crystal & symmetry & experiment & theory & volume [Å3/atom] \\
\hline
tetragonal B$_2$AsP & I$\bar{4}$2d, #122 & - & DFT (r2SCAN) & 12.6 \\
trigonal Cr$_2$SiO$_8$ & P$\bar{3}$, #147 & - & r2SCAN+rVV10 & 12.4 \\
monoclinic Lu$_2$Mo$_3$O$_{12}$ & C2/c, #15 & - & DFT (r2SCAN) & 12.9 \\
scheelite-type RbTcO4 & I41/a & volume = 18.70 Å³/atom (diffraction) & HSEsol & 18.4 \\
Sc4O5 & I4/m & - & r2SCAN+rVV10 & 11.5 \\
tetragonal TiTaN & P4/nmm, #129 & - & DFT (r2SCAN) & 12.6 \\
hexagonal Mo$_9$Se$_{11}$ & P6$_3$/m, #176 & volume = 23.29 Å³/atom (293 K, diffraction) & DFT (r2SCAN) & 24.1 \\
tetragonal YPd$_2$O$_4$ & I4$_1$/a, #88 & - & DFT (r2SCAN) & 11.8 \\
cubic Mg$_3$HgS$_4$ & P$\bar{4}$3m, #215 & - & PBE0 & 23.4 \\
orthorhombic Ag$_2$GeSeS$_2$ & Cmc2$_1$, #36 & - & DFT (r2SCAN) & 23.6 \\
tetragonal K$_2$ZnGeTe$_4$ & I$\bar{4}$2m, #121 & - & DFT (r2SCAN) & 32.6 \\
hexagonal SrRh$_3$Ge$_2$ & P6/mmm, #191 & - & r2SCAN+rVV10 & 17.4 \\